- tetragonal SmZn2Ga2 (space group I4/mmm, #139): the Hubbard-I limit (on PBEsol, with multiplets scaled to measurement) energy of the unoccupied 4f level above the Fermi level 1.05 eV, mean lanthanide oxidation state in the Hubbard-I limit 3
- orthorhombic LiSmSn2 (space group Cmcm, #63): the Hubbard-I limit (on PBEsol, with multiplets scaled to measurement) energy of the unoccupied 4f level above the Fermi level 0.49 eV, mean lanthanide oxidation state in the Hubbard-I limit 3
- rhombohedral La13Sm3Mg4Cu4 (space group R3m, #160): the Hubbard-I limit (on PBEsol, with multiplets scaled to measurement) energy of the unoccupied 4f level above the Fermi level 0.41 eV, mean lanthanide oxidation state in the Hubbard-I limit 3
- monoclinic Sm7Hg6Si2 (space group P2/m, #10): the Hubbard-I limit (on PBEsol, with multiplets scaled to measurement) energy of the unoccupied 4f level above the Fermi level 0.59 eV, mean lanthanide oxidation state in the Hubbard-I limit 3